GGA-PBEsol run on tetragonal strontium disilicide, biaxial ε∥ = -0.75%, (001) plane finished: calculated Eg = 0.00 eV; vs measured: unstrained SrSi2 (P4132): band gap = 0.04 eV (infrared optical conductivity)
GGA-PBE run on Fe₂Ni₃Pt₃ (space group #99), biaxial ε∥ = +1%, (001) plane finished: electronic density of states near the Fermi level (within about 0.2 eV) = 0.848 states/eV per atom, spin polarization near the Fermi level = -53.19 %, largest local spin magnetic moment μ_spin = 3.156 Bohr magnetons